First-principles data

According to RPBE, In2Sc3AlN6 [Cm] has a computed bandgap energy of 1.87 eV. At the r2SCAN level, a (010)-oriented surface of niobium titanium oxide (NbTiO4) [Cmmm] (thickness t = 13.6 Å) shows a computed bandgap energy of 0.00 eV. At the LDA level, the B1 ZrN(110) surface (thickness t = 4.8 Å) shows a computed bandgap energy of 0.00 eV. When bulk ZrN (Fm-3m) is measured, the band gap is 0 eV (a metal, no gap). At the LDA level, an isolated sheet of NbSSe [P63mc] (number of layers: 2) shows a computed bandgap energy of 0.00 eV. According to LDA, a (110)-oriented surface of ruthenium germanide (RuGe) [Pm-3m] (thickness t = 12.7 Å) has a computed bandgap energy of 0.00 eV. When bulk RuGe (B20 cubic, P213) is measured, the band gap is 0.15 eV (ceramic, electrical resistivity). At the HSE06@PBE level, the (001) surface of diamond cubic Si [Fd-3m] (10.9 Å film, hydrogen-capped) shows a computed bandgap energy of 1.82 eV. Experimentally, bulk Si (Fd-3m) has a band gap of 1.11 eV (300 K). According to LDA, cubic AlP has a computed bandgap energy of 1.50 eV. Experimentally, it has a band gap of 2.45 eV (300 K, indirect absorption edge). According to PBEsol, the Fe-Pd compound FePd5 [Cm] has a computed bandgap energy of 0.00 eV.